DFT results

We ran DFT-LDA on SrMgPt2Al (space group I-4m2) and found that its theoretical band gap is 0.00 eV.
When AlS (space group P63/mmc) (at 1.5 GPa) is calculated with DFT-LDA, the theoretical band gap is 1.38 eV.
We ran r2SCAN meta-GGA on Ge4Se4SnTe (space group #160) (-1.5% (0001) biaxial strain) and found that its theoretical band gap is 0.00 eV.
When Co2Ge2Lu (space group #69) is calculated with AM05, the theoretical band gap is 0.00 eV.
We ran GGA-PBEsol on CdZn2SeTe2 (space group I-4m2) and found that its theoretical band gap is 0.76 eV.
When Ti3CuAl2 (space group P4/mmm) is calculated with HSE12, the theoretical band gap is 0.00 eV.
We ran r2SCAN meta-GGA on Pt2NiCuAl2 (space group R3m) and found that its theoretical band gap is 0.00 eV.
When Al6AsN2P2Sb (space group #1) is calculated with MS-B86bl, the theoretical band gap is 0.00 eV.
We ran HSE06 hybrid DFT on GaGePt (space group #216) and found that its theoretical band gap is 0.00 eV.
When VTi3Si2Ge2 (space group Pm) (on the lattice of ZrTi3Si2Ge2) is calculated with GGA-PBEsol, the theoretical band gap is 0.00 eV.
When Al3Cu2NiY2Zr (space group #38) is calculated with r2SCAN meta-GGA, the theoretical band gap is 0.00 eV.
When ZrGaSi2 (space group I4/mmm) is calculated with TM, the theoretical band gap is 0.00 eV.
We ran r2SCAN meta-GGA on MoHgInF6 (space group P312) (on the lattice of MoZnInF6) and found that its theoretical band gap is 0.46 eV.
We ran r2SCAN meta-GGA on IrNbTaTi (space group #216) (-1.5% (001) biaxial strain) and found that its theoretical band gap is 0.00 eV.
We ran HSE03 on rock-salt aluminum arsenide (space group #225) and found that its theoretical band gap is 0.00 eV. As measured, AlAs (zinc blende, F-43m) has a band gap of 2.1 eV (photoresponse of surface barrier contact).
We ran MGGAC on CoRhTa (space group #194) (+3% (0001) biaxial strain) and found that its theoretical band gap is 0.00 eV.
When 2H-molybdenum ditelluride (space group #194) (uniaxial [11-20] strain of +1%, laterally clamped) is calculated with M08-HX, the theoretical band gap is 2.97 eV. When unstrained MoTe2 (P63/mmc) is measured, the band gap is 1.0 eV (indirect, bulk).
We ran HSE06 hybrid DFT on Y2Sc2SeS3 (space group Pm) and found that its theoretical band gap is 0.00 eV.
When HgMg2S2Te2Zn (space group #42) is calculated with HSE06 hybrid DFT, the theoretical band gap is 1.77 eV.
When AsIn3P2 (space group #164) (uniaxial [0001] strain of +1%, laterally clamped) is calculated with HSE06 hybrid DFT, the theoretical band gap is 0.00 eV.
We ran r2SCAN meta-GGA on Br6CdRhTl (space group #149) (in the TlCdRhCl6 lattice) and found that its theoretical band gap is 1.39 eV.
We ran HSEsol on AuNiTi2 (space group #99) (-1.2% (100) biaxial strain) and found that its theoretical band gap is 0.00 eV.
We ran evGW@r2SCAN on Cd2Hg2S5Zn (space group #160) and found that its theoretical band gap is 1.18 eV.
When AlBN2 (space group #115) (at 7.5 GPa) is calculated with DD-RSH-CAM, the theoretical band gap is 5.29 eV.